Calculated properties

Q: What does DD-RSH-CAM with spin-orbit coupling give for orthorhombic Sr<sub>2</sub>Si?
A: The calculated band gap is 0.77 eV.

As measured, ZnS0.2Se0.8 (P63mc) has a band gap of 2.84 eV (nanostructure, UV-vis absorption edge).
Task: estimate the G0W0 with spin-orbit coupling result for Zn<sub>5</sub>Se<sub>4</sub>S (No. 82).
Answer: calculated band gap 2.80 eV

Q: What does PBE0 give for RhY<sub>11</sub>F<sub>36</sub> (No. 1)?
A: The calculated band gap is 5.05 eV.

Task: estimate the HSE06 result for GaZnSbTe (No. 160).
Answer: calculated band gap 1.30 eV

Q: What does r²SCANh give for Ga<sub>16</sub>Ge<sub>8</sub>OS<sub>7</sub> (No. 1) (NM calculation)?
A: The calculated band gap is 1.41 eV.

Task: estimate the r2SCAN result for GaInAg<sub>2</sub>Te<sub>2</sub>Se<sub>2</sub> (No. 5).
Answer: calculated band gap 0.63 eV

Task: estimate the HSE06 result for ZrMn<sub>2</sub>Se<sub>6</sub> (No. 164).
Answer: calculated band gap 0.00 eV

Task: estimate the HSE06 result for Ba<sub>4</sub>H<sub>6</sub>O (No. 186).
Answer: calculated band gap 3.83 eV

Task: estimate the r2SCAN result for NiLaSbO (No. 129).
Answer: calculated band gap 0.00 eV

Q: What does GW (G₀W₀@r²SCAN) give for CdMg<sub>2</sub>Te<sub>3</sub> (No. 9) (start: r²SCAN)?
A: The calculated band gap is 3.23 eV.

Task: estimate the DD-r²SCANH with spin-orbit coupling result for TiZr<sub>3</sub>Pb<sub>4</sub>O<sub>12</sub> (No. 107).
Answer: calculated band gap 3.53 eV

Q: What does HSE06 give for Al<sub>2</sub>InAs<sub>3</sub> (No. 9)?
A: The calculated band gap is 2.04 eV.